Calculated properties

AgCNO (space group Cmcm) | r2SCAN+D3(BJ) | lattice parameter along the a axis 3.693 Å | cell parameter along the b axis 10.93 Å | lattice parameter c 5.825 Å; vs experiment: a = 3.88, b = 10.752, c = 5.804 Å (crystal structure redetermination, on the paper's own axes)
pyrite-type N₂Si, substitutional vanadium on the Si site, 1-in-16 replacement | r2SCAN meta-GGA | lattice parameter along the a axis 4.463 Å | mean distance between the dopant and its 6 nearest neighbours 1.978 Å | ΔV_atom/V_atom 1.529 %
geikielite (magnesium titanate) (space group R3̄), Cu_Ti defect, 1-in-14 replacement | r2SCAN meta-GGA | lattice parameter along the a axis 5.049 Å | lattice parameter c 13.87 Å | mean distance between the dopant and its 6 nearest neighbours 1.961 Å | ΔV_atom/V_atom -0.270 %
Co₅NiPd₂ (space group R3m), Al_Co defect (site 2 of 5), with 20% aluminum | DFT (PBEsol) | lattice parameter along the a axis 2.617 Å | lattice parameter c 48.63 Å | mean distance between the dopant and its 12 nearest neighbours 2.572 Å | ΔV_atom/V_atom 3.263 %
CoC₄N₂H₄Cl₂, 2D form | r2SCAN meta-GGA | lattice parameter along the a axis 3.535 Å | cell parameter along the b axis 7.013 Å | vertical distance between the top and bottom atoms 4.120 Å
L12 AuCu3 (space group Pm-3m), Cr substituting for Au, 1 in 8 | DFT (PBEsol) | lattice parameter along the a axis 3.705 Å | mean distance between the dopant and its 12 nearest neighbours 2.583 Å | ΔV_atom/V_atom -0.776 %
ordered CaSe₀.₅Te₀.₅ (space group P4/mmm), As_Se defect, with 10% arsenic | r2SCAN meta-GGA | lattice parameter along the a axis 4.370 Å | lattice parameter c 6.187 Å | mean distance between the dopant and its 6 nearest neighbours 3.132 Å | ΔV_atom/V_atom 0.342 %
CoNi₃ (space group Imm2) | DFT (PBEsol) | lattice parameter along the a axis 2.448 Å | cell parameter along the b axis 8.008 Å | lattice parameter c 4.250 Å | crystal density 9.370 g cm⁻³ | avg. NN distance r_NN 2.444 Å | separation of the closest pair of atoms 2.443 Å
Ga₃NP₂ (space group Imm2) | r2SCAN meta-GGA | lattice parameter along the a axis 3.633 Å | cell parameter along the b axis 10.95 Å | lattice parameter c 5.094 Å
Co3GaC (space group Pm-3m), Ge substituting for Ga, 1 in 7 | r2SCAN meta-GGA | lattice parameter along the a axis 3.698 Å | mean distance between the dopant and its 12 nearest neighbours 2.592 Å | ΔV_atom/V_atom 0.236 %
Mn3B4 (space group Immm) | DFT (PBEsol) | lattice parameter along the a axis 2.917 Å | cell parameter along the b axis 2.933 Å | lattice parameter c 12.62 Å | crystal density 6.397 g cm⁻³ | avg. NN distance r_NN 1.904 Å | separation of the closest pair of atoms 1.702 Å; vs experiment: a = 2.96, b = 3.032, c = 12.86 Å (diffraction, on the paper's own axes), density 5.983 g/cm³ (X-ray)
GaPt₂Si (space group P2₁/m) | r2SCAN meta-GGA | lattice parameter along the a axis 5.583 Å | cell parameter along the b axis 3.541 Å | lattice parameter c 6.256 Å